## orthorhombic CsHfO(AsO4) (space group Pna21)
r²SCAN results
static dielectric constant ε_0: 11

## tetragonal ThIrAu (space group I4/mmm)
GGA-PBE results
V/N: 22 Å3/atom

## hexagonal KYO2 (space group P63/mmc)
r2SCAN+rVV10 results
formation energy: -3.1 eV atom⁻¹

## Mg3BN3 (space group P63/mmc)
r2SCAN+rVV10 results
V/N: 12 Å3/atom
measured: volume = 12.46 Å³/atom (diffraction)

## Tl5Te2I (space group I4/mcm)
r2SCAN+rVV10 results
V/N: 35 Å3/atom

## rhombohedral yttrium sesquisulfide (space group R-3c)
PET-OMAD, quasi-harmonic to first order (on a structure that the potential relaxed and DFT didn't) results
average linear thermal expansion coefficient at 300 K (machine-learning potential): 9.1 ×10⁻⁶ K⁻¹
average linear CTE (300–1000 K, MLIP): 9.8 ×10⁻⁶ K⁻¹
MLIP-predicted mode-averaged Gruneisen parameter at T = 300 K: 1.30
linear thermal expansion coefficient along the a axis at 300 K from a machine-learning potential: 6.2 ×10⁻⁶ K⁻¹
α_b (300 K, MLIP): 6.2 ×10⁻⁶ K⁻¹
axial thermal expansivity (1/c)(dc/dT) at 300 K from an ML potential: 15.0 ×10⁻⁶ K⁻¹

## triclinic Th3Si(P2O7)4 (space group P1)
r2SCAN, of the electrons alone, at long wavelengths results
refractive index: 1.641
birefringence: 0.008

## rhombohedral magnesium indium selenide (space group R-3m)
r2SCAN, of the electrons alone, at long wavelengths results
refractive index: 2.468
birefringence: 0.042

## double perovskite Ba2ScNbO6 (space group Fm-3m)
DD-r2SCANH with spin-orbit coupling results
difference between the lowest direct and fundamental band gaps (E_dir − E_g) in DD-r2SCANH: 0.00 eV

## trigonal LiGa3O2F6 (space group P-3m1)
r2SCAN, of the electrons alone, at long wavelengths results
refractive index: 1.567
birefringence: 0.127

## hexagonal TiAuAl (space group P63/mmc)
r2SCAN+rVV10, for the best-conducting or the mean polarisation results
energy ħω_pl of the lowest plasma resonance (highest-conductivity or mean polarisation): 15.02 eV

## NbCrGe (space group P-62m)
GGA-PBE results
V/N: 15 Å3/atom